First-principles data

When SrCaO2 (R-3m) (+2% biaxial strain in the (0001) plane) is calculated with hybrid DFT (HSE06), the out-of-plane strain ε⊥ for the (0001) orientation is -1.107 %.
We ran DFT (r2SCAN) on trigonal Hg₃S₆Se₂Zn₅ (P3m1, No. 156) (+0.8% biaxial strain in the (0001) plane) and found that its V/N is 22.8 A^3/atom.
We ran DFT (PBEsol) on trigonal AgF₃Li₂ (P3̄m1, No. 164) (at 1.5 GPa) and found that its V/N is 9.7 A^3/atom.
We ran MACE-MPA-0 (machine-learned potential) on Ti6GaN (R-3) and found that its V/N is 15.2 A^3/atom.
When rhombohedral AgPd₂Sn₄ (R3̄m, No. 166) (on the lattice of AgCu2Sn4) is calculated with hybrid DFT (HSE06), the calculated electronic band gap is 0.00 eV.
We ran PET-OMat-S (machine-learned potential) on Ba5Ga (P4/mmm) and found that its enthalpy of formation is -0.12 eV per atom.
When tetragonal Mo₂O₈PbSr (I4̄, No. 82) (-0.8% uniaxial strain along [001]) is calculated with DFT (r2SCAN), the V/N is 14.8 A^3/atom.
When trigonal NbPt₃S₃Se₅ (P3m1, No. 156) (+1.5% uniaxial strain along [0001]) is calculated with GFN1-xTB (tight binding) (remark: doubtful: this method may have relaxed the cell to another structure than the given one), the V/N is 16.7 A^3/atom.
We ran BEEF-vdW on rhombohedral Ge₃Pb₂ (R3m, No. 160) (remark: doubtful: it includes the strain energy of another functional's geometry) and found that its enthalpy of formation is 0.26 eV per atom.
When triclinic C₉H₅N (P1̄, No. 2) is calculated with HSE06+D3(BJ), the calculated lowest direct band-gap energy E_dir is 3.888 eV and the hole effective mass (harmonic mean over directions) is 3.085 mₑ.
We ran HLE16 on lithium niobate-type MgO₃Ti and found that its calculated electronic band gap is 3.27 eV. Experiment gives MgO3Ti (R-3) a band gap of 3.7 eV (298 K).
When cubic CsF₃Ni (Pm3̄m, No. 221) is calculated with SevenNet-0 (machine-learned potential), the shear modulus (VRH average) is 32.54 GPa, the polycrystalline Young's modulus (Hill) is 85.50 GPa, the max. Γ phonon freq. (computed cell) is 369.6 1/cm, the VRH Poisson's ratio is 0.314, the longitudinal wave velocity of the polycrystalline aggregate is 4.708 km/s and the transverse sound velocity vt of the polycrystalline aggregate is 2.454 km/s.
When CaYB2S6 (R-3) is calculated with OFR2, the V/N is 22.2 A^3/atom.
When YCuSi (P4/nmm) is calculated with PET-OMat-S (machine-learned potential), the V/N is 18.4 A^3/atom. In experiments on YCuSi (P63/mmc), the volume is 18.49 Å³/atom (diffraction).
We ran WC on α-Co (P6₃/mmc, No. 194) and found that its density of states N(E) averaged over approximately EF ± 0.2 eV is 0.848 states/eV per atom, its spin polarization around the Fermi energy is -60.85 % and its largest atomic spin magnetic moment is 1.609 Bohr magnetons. Experiment gives it an ordered moment of 1.71 μB (powder, for Co).
When rhombohedral Al₃NiTi₂ (R3̄m, No. 166) is calculated with MACE-MPA-0 (machine-learned potential), the lowest optical phonon frequency at Γ (imaginary shown as negative) is 80.92 1/cm.
When hexagonal Br₃RbTi (P6₃/mmc, No. 194) (-1.6% biaxial strain in the (11-20) plane) is calculated with DFT (PBEsol), the calculated electronic band gap is 0.00 eV.
When orthorhombic Cd₂Cs₂KMg₂RbSb₄ (Fmm2, No. 42) (+1.2% uniaxial strain along [100]) is calculated with PET-OMAD-S (machine-learned potential), the V/N is 34.0 A^3/atom.
We ran TASK on hexagonal HgSeSnTe (P6₃mc, No. 186) (at 4.5 GPa) and found that its median photon energy of the optical transitions is 3.566 eV.
When cubic Kr (Fm3̄m, No. 225) is calculated with MS-PBEl (remark: doubtful), the hole effective mass (harmonic mean over directions) is 3.176 mₑ.
We ran hybrid DFT (HSE06) on trigonal Fe₂Se₆Sr (P3̄1m, No. 162) (remark: doubtful: it includes the strain energy of another functional's geometry) and found that its enthalpy of formation is -0.41 eV per atom.
When cubic GaNb₄Te₈ (F4̄3m, No. 216) is calculated with vdW-DF-cx, the density of states N(E) averaged over approximately EF ± 0.4 eV is 0.631 states/eV per atom.
When orthorhombic CuNi₃ (Pmm2, No. 25) is calculated with DFT (PBEsol), the net magnetic moment μ is 0.35 μB per atom.
We ran TASK on tetragonal Cd₂Pb₃S₅ (I4/mmm, No. 139) (+1.5% biaxial strain in the (100) plane) and found that its calculated electronic band gap is 1.33 eV.
When orthorhombic AlIn₃Mo₂Sc (Cmmm, No. 65) (Cmmm order with 25% unlike pairs) is calculated with DFT (r2SCAN), the enthalpy of formation is -0.09 eV per atom.
When hexagonal O₃W (P6/mmm, No. 191) (+2% biaxial strain in the (11-20) plane, other dimensions held) is calculated with DFT (LDA), the calculated electronic band gap is 0.36 eV. In the lab, O3W (hexagonal, P6/mmm) shows a band gap of 2.74 eV (nanostructure, UV-vis diffuse reflectance).
When rhombohedral Hg₂Pb₂S₅Sn (R3m, No. 160) is calculated with DFT (PBEsol), the enthalpy of formation is -0.34 eV per atom.
When rhombohedral Hg₄Se₅Zn (R3̄m, No. 166) is calculated with DFT (LDA) (remark: doubtful: it includes the strain energy of another functional's geometry), the enthalpy of formation is -0.21 eV per atom.
We ran DFT (r2SCAN) on monoclinic InLaSe₂ (Pm, No. 6) and found that its enthalpy of formation is -1.60 eV per atom.
We ran MACE-MPA-0 (machine-learned potential) on Mg3Zn4STe6 (R3m) and found that its V/N is 30.3 A^3/atom.
When Ca2CuO2Cl2 (I4/mmm) is calculated with DFT (PBEsol), the V/N is 15.6 A^3/atom. Experimentally, it has a volume of 15.99 Å³/atom (diffraction).
When Sr2Bi2O2S3 (C2/m) is calculated with hybrid DFT (HSE06), the calculated electronic band gap is 2.10 eV.